Pd$_{4}$Pt$_{2}$Ge$_{3}$ [Amm2] | DFT (PBEsol) (remark: doubtful: the cell and its end members may not have kept one structure) | energy of mixing ΔE$_{mix}$ (reference states: Pt$_{2}$Ge and Pd$_{2}$Ge, both in space group P-62m): -29.43 meV atom⁻¹
rock-salt PbTe [Fm-3m], Au substituting for Pb, 1 in 16 | DFT-LDA (remark: doubtful: it includes the strain energy of another functional's geometry) | substitution energy E$_{sub}$: 1.56 eV
Li$_{3}$TaO$_{4}$ (lithium orthotantalate) [C2/m], (010) surface plane, 7.6 Å film | HISS+SOC | calculated energy band gap: 4.27 eV; vs experiment: bulk Li3TaO4 (alloy, Fm-3m): band gap 4.65 eV
Sc$_{4}$C$_{2}$SbP [P-6m2], As-for-Sb substitution (AsSb), 1 in 4 | hybrid DFT (HSE06) | DOS near E$_{F}$ (about ±0.4 eV): 0.177 states/eV per atom
In$_{3}$As$_{2}$Sb (110) surface [Cmc2$_{1}$], 8.6 Å film | HISS | calculated energy band gap: 1.82 eV
BiMnO3 [Pnma], (001) surface, 8.1 Å film | r²SCAN+rVV10 | DOS near E$_{F}$ (about ±0.2 eV): 0.071 states/eV per atom | spin polarization P close to the Fermi level: 100 % | max. atomic spin moment m$_{s}$: 3.419 μ_B
MgZn$_{2}$O$_{3}$ [Pmn2$_{1}$], neutral Mg-site vacancy (VMg), 48-atom cell | DFT (r2SCAN) | mean radial displacement of the defect's first coordination shell (positive outward): 0.242 Å | max. displacement of host atoms: 0.278 Å
Cs$_{4}$HgP$_{2}$ [R-3m] | hybrid DFT (HSE06) | enthalpy of formation: -0.40 eV per atom
CaMg$_{3}$Nb$_{2}$N$_{6}$ [P1] | DFT (PBEsol) | conduction-band effective mass: 0.60 m0
Ca5Ag [C2/m], (100) surface, 12.1 Å film | vdW-DF2 | work function: 1.76 eV
Ti6RuAlC4 [P-6m2], Sn substituting for Al, 1 in 4 | optB88-vdW | DOS near E$_{F}$ (about ±0.4 eV): 0.389 states/eV per atom
Ti$_{3}$RhCo$_{2}$Ir$_{6}$ [P2/m] | DFT (r2SCAN) | incompressibility: 292 GPa
Pd$_{3}$As$_{2}$ (010) surface [Ibam], 15.4 Å film | DFT (r2SCAN) | work function: 4.68 eV
Cd2SnBr6 [C2/m], sheet, 1 layer | optB86b-vdW | EA: 3.94 eV
Cu$_{2}$Ni$_{3}$Ge$_{2}$ [R-3m] | DFT (PBEsol) | enthalpy of formation: -0.20 eV per atom
AlPSiS [P3m1], 2D sheet, 3 layers | r²SCAN+D3(BJ) (remark: doubtful) | E$_{vac}$ − E$_{VBM}$: 6.41 eV
HfTi$_{4}$Te$_{10}$ [P-3m1], Se-for-Te substitution (SeTe) (site 5 of 5), 1 in 30 | r²SCAN+rVV10 | DOS near E$_{F}$ (about ±0.4 eV): 0.450 states/eV per atom
Rb2TlInI4 [P2/m], Br substituting for I (next to 2 In, 3 Rb and 1 Tl), 1 in 16 | DFT (r2SCAN) | calculated largest gap near E$_{F}$: 2.967 eV | calculated HOMO-LUMO gap: 2.967 eV
Y$_{3}$RuO$_{6}$ [R-3], neutral Y-on-Ru antisite (YRu) (site 1 of 2), 40-atom cell, from the pure elements | DFT (PBEsol) | energy of formation: -3.22 eV
WRh$_{3}$ [P6$_{3}$/mmc], Ag-for-Rh substitution (AgRh), 1 in 18 | DFT (r2SCAN) | DOS near E$_{F}$ (about ±0.4 eV): 0.669 states/eV per atom
Ga5P2Sb3 [Imm2] | r²SCAN+D3(BJ)-ATM (remark: doubtful) | conduction-band effective mass: 0.08 m0
Ba$_{4}$CaSn$_{3}$O$_{12}$ [Im-3m], neutral O-site vacancy (VO) (next to 2 Sn), 40-atom cell, from the pure elements | DFT (r2SCAN) | energy of formation: -0.42 eV
NbMo4SSe9 [Cm] | HSE06+D3(BJ) | calculated energy band gap: 0.00 eV
Rb$_{2}$Cd$_{2}$OSe$_{2}$ [C2/m], P-for-Se substitution (PSe), 1 in 8 | hybrid DFT (HSE06) (remark: doubtful: it includes the strain energy of another functional's geometry) | substitution energy E$_{sub}$: 2.72 eV